Q: What does optPBE-vdW give for Ba3FeO9Sn2 (P-3m1, #164) (uniaxial strain ε = +0.8% along [11-20])?
A: The magnetization M is 0.27 μ_B/atom.

Q: What does HSE06+D3 give for SOCl2 (thionyl chloride) (P21/c, #14) (under an applied pressure of 4 GPa)?
A: The mean atomic volume is 19.4 A^3/atom.

Task: estimate the AM05 result for NiTa3 (Pm-3n, #223).
Answer: average DOS within approximately ±0.2 eV of the Fermi level 0.968 states/eV per atom

Q: What does r2SCAN give for AuClI2K4 (Imma, #74) (remark: doubtful)?
A: The reciprocal of the direction-averaged inverse hole effective mass is 1.985 m_0.

Task: estimate the LDA result for Hg3ZnSe2Te2 (R3m).
Answer: calculated electronic band gap 0.00 eV

Task: estimate the MACE-MPA-0 (machine-learned potential) result for CrFe2Ru (I4/mmm) (remark: without LO-TO splitting).
Answer: ω_max(Γ) 195 cm^-1

Task: estimate the r2SCAN result for zinc-blende SiGe (F-43m) (remark: doubtful: two programs disagree under PBEsol).
Answer: energy relative to the ordered P4322 structure 4.402 meV per atom

Task: estimate the rVV10 result for C4H6O2 (P21/c, #14) (under an applied pressure of 6 GPa).
Answer: mean atomic volume 6.8 A^3/atom
Experimentally, C4H6O2 (P21/c) at ambient pressure has a volume of 8.96 Å³/atom (180 K, diffraction).

Task: estimate the PBE0 result for CuLa3Se7Si (P63, #173).
Answer: calculated electronic band gap 3.13 eV

Q: What does HSE06 give for SnTe (tin telluride) (P63/mmc, #194) (initialized in the wurtzite phase)?
A: The calculated electronic band gap is 0.73 eV.
Experiment gives SnTe (NaCl type, Fm-3m) a band gap of 0.18 eV (at L).

Task: estimate the HSE06 result for Rh4Ir2In2BC (I4/mmm) (remark: doubtful: it includes the strain energy of another functional's geometry).
Answer: formation enthalpy -0.35 eV atom⁻¹

Q: What does SevenNet-l3i5+D3(BJ) (machine-learned potential) give for O6ScTiY2 (R-3, #148)?
A: The formation enthalpy is -3.37 eV atom⁻¹.

Q: What does LDA give for MnTaNb (P3m1)?
A: The average DOS within approximately ±0.2 eV of the Fermi level is 0.739 states/eV per atom and the ⟨vF⟩ is 4.475 10⁵ m/s.

Task: estimate the PBEsol result for Fr4AuBr3 (Cmmm).
Answer: mean atomic volume 48.6 A^3/atom

Task: estimate the PBEsol result for FeMn2Pb3 (Cmmm, #65) (remark: doubtful).
Answer: magnetocrystalline anisotropy per atom (positive favours an easy axis over an easy plane) 0.678 meV per atom and Ku 5.654 MJ/m³

Q: What does PBEsol give for GaIn2P3 (C2/m, #12)?
A: The average DOS within approximately ±0.4 eV of the Fermi level is 0.306 states/eV per atom.

Task: estimate the PBEsol result for Ag2Au4InMg4Pb (P2/m, #10).
Answer: formation enthalpy -0.35 eV atom⁻¹

Q: What does PET-OMAD-S (machine-learned potential) give for Cd2PbS3 (P3m1, #156)?
A: The formation enthalpy is -0.51 eV atom⁻¹.

Task: estimate the PBEsol result for C5Ge2Si5Sn2 (R3m, #160).
Answer: average DOS within approximately ±0.4 eV of the Fermi level 0.144 states/eV per atom

Task: estimate the PBEsol result for HfTiY2Zn12 (P-6m2, #187).
Answer: average DOS within approximately ±0.4 eV of the Fermi level 0.461 states/eV per atom

Q: What does PBE+U give for FeLuMn6O12 (C2/m, #12)?
A: The mean atomic volume is 10.5 A^3/atom.

Q: What does r²SCAN+D3(BJ) give for F3H3Mo (R3m, #160) (under an applied pressure of 8 GPa)?
A: The reciprocal of the direction-averaged inverse hole effective mass is 1.560 m_0.

Task: estimate the TASK result for Ga5H9 (I4mm, #107) (under an applied pressure of 0.5 GPa).
Answer: E_onset (α = 10 μm⁻¹) 3.666 eV, reflectance at 589 nm 11.16 %, refractive index at a wavelength of 589 nm 2.003, absorption index k at 589 nm 0.000, refractive index at a wavelength of 193 nm 1.740 and absorption index k at 193 nm 0.972

Q: What does PBEsol give for IrO12RuSr8 (R-3, #148)?
A: The magnetization M is 0.14 μ_B/atom.